We ran PBEsol on TiMoAl2 (Pmmm) and found that its mean atomic volume is 15 Å³ per atom.
We ran PBE on ordered In0.2Ga0.8P (Imm2) (+3% uniaxial strain parallel to [100]) and found that its mean atomic volume is 22 Å³ per atom.
When LiFePO4 (Pnma) (under biaxial strain of +1% in the (001) plane, other dimensions fixed) is calculated with PBEsol, the average nearest-neighbor distance is 1.701 angstrom, the smallest first-neighbour distance of lithium is 2.095 angstrom and the maximum first-shell bond length around lithium is 2.228 angstrom.
When eta2-AlCu is calculated with PW91, the density of states N(E) averaged over approximately EF ± 0.2 eV is 0.198 states/eV per atom.
When HfAu2 (I4/mmm) is calculated with PBEsol, the density of states N(E) averaged over approximately EF ± 0.2 eV is 0.478 states/eV per atom and the ⟨vF⟩ is 3.096 10⁵ m/s.
We ran vdW-DF-C09 on GaB3N2P2 (R3m) and found that its electron effective mass m* is 0.49 m₀.
When K4Na2Mn2O7 (P21/c) is calculated with r²SCAN, the total magnetic moment per atom is 0.0 Bohr magnetons per atom.
When a sheet of TaTe2 is calculated with PBEsol, the work function Φ is 4.5 eV.
We ran HSE03 on In3Ga2AlSb6 (Cm) and found that its calculated smallest direct gap is 0.455 eV.
When a 2D sheet of LiScCl4 is calculated with PBEsol, the conduction band minimum below the vacuum level is 4.8 eV.
When Cr2AlO4 (I41/amd) is calculated with PBE, the density is 4.528 g/cc, the average nearest-neighbor distance is 1.881 angstrom, the a is 5.912 angstrom, the unit cell dimension c is 8.182 angstrom and the mean distance d_avg of the 6 nearest atoms from the Cr site is 2.067 angstrom.
When LaAgOSe (P3m1) (same cell size and shape as LaAgOTe) is calculated with PBEsol, the lowest optical phonon frequency at Γ (imaginary shown as negative) is 49.45 cm⁻¹.
When Sr2SmIn (Fm-3m) is calculated with PBE, the mean atomic volume is 38 Å³ per atom.
We ran LDA on zinc-blende GaP (F-43m) (+1.5% shear strain between [110] and [001]) and found that its calculated VBM–CBM gap is 1.4 eV. When GaP (F-43m) is measured, the band gap is 2.24 eV (p-type).
When LaBiAl2O6 (P4/nbm) is calculated with PBE, the ΔHf is -2.6 eV atom⁻¹.
When Cs4Si3S3 (Fmm2) is calculated with r²SCAN, the ΔHf is -0.6 eV atom⁻¹.
When Al2Cu (P-3m1) is calculated with PBE, the density of states N(E) averaged over approximately EF ± 0.2 eV is 0.226 states/eV per atom and the ⟨vF⟩ is 10.52 10⁵ m/s.
When WSe3 (P4/mbm) (under biaxial strain of +1.5% in the (001) plane, other dimensions fixed) is calculated with PBE+D3(BJ), the E_strain is 0.801 meV atom⁻¹ and the average in-plane stress (σxx + σyy)/2 (tensile > 0) is 0.275 GPa.
We ran r²SCAN on CaSbO3 (Pm-3m) and found that its mean atomic volume is 14 Å³ per atom.
We ran r2SCAN+D3(BJ) on gamma-GaSe (-2% (0001) biaxial strain) (remark: doubtful) and found that its electron effective mass m* is 0.33 m₀. In experiments on unstrained GaSe (phase not stated), the electron mass is 1.6 m_e (along c).
We ran r²SCAN on Ta5WN3 (Cm) (under biaxial strain of -3% in the (100) plane, other dimensions fixed) and found that its density of states N(E) averaged over approximately EF ± 0.2 eV is 0.382 states/eV per atom, its E_strain is 58.59 meV atom⁻¹ and its average in-plane stress (σxx + σyy)/2 (tensile > 0) is -25.48 GPa.
When AgCu2Sn (F-43m) (under an applied pressure of 16 GPa) is calculated with PW91, the density of states N(E) averaged over approximately EF ± 0.2 eV is 0.203 states/eV per atom and the ⟨vF⟩ is 12.95 10⁵ m/s.
We ran PBEsol on ordered Cd0.25Hg0.25Zn0.5S (P3m1) (+2.4% (0001) biaxial strain) and found that its mean atomic volume is 23 Å³ per atom.
We ran PET-MAD-S 1.6 (machine-learned potential) on ordered ZrS0.25Se1.5Te0.25 (P3m1) (remark: doubtful: it includes the strain energy of another functional's geometry) and found that its ΔHf is -1.5 eV atom⁻¹.
When YScGaN3 (Imm2) is calculated with mBJ, the electron effective mass m* is 0.47 m₀.
When TaVN2 (P3m1) is calculated with PBEsol, the mean atomic volume is 12 Å³ per atom.
We ran PBE on CaMn2O3 (Cmmm) and found that its ΔHf is -1.9 eV atom⁻¹.
We ran PET-OMat-S (machine-learned potential) on CoNiCu2 (P3m1) (-3% (0001) biaxial strain) and found that its E_strain is 25.08 meV atom⁻¹ and its average in-plane stress (σxx + σyy)/2 (tensile > 0) is -12.77 GPa.
We ran r²SCAN on KHgCl3 (Pm-3m) (under an applied pressure of 2 GPa) and found that its density of states N(E) averaged over approximately EF ± 0.2 eV is 0.037 states/eV per atom.
We ran optB88-vdW on Si7Ge4Sn3 (Cm) and found that its polycrystalline longitudinal sound velocity is 5.495 km s⁻¹, its isotropic aggregate VS is 3.371 km s⁻¹ and its elastic-constant Debye temperature TD is 381.1 K.
We ran PBE on rutile PdO2 (under an applied pressure of 2 GPa) and found that its mean atomic volume is 11 Å³ per atom.
We ran PET-OMAD-S (machine-learned potential) on tetragonal CsO2 (I4/mmm) (-2.4% biaxial strain in the (001) plane) and found that its mean atomic volume is 21 Å³ per atom. Experiment gives unstrained CsO2 (I4/mmm) a volume of 24.55 Å³/atom (diffraction).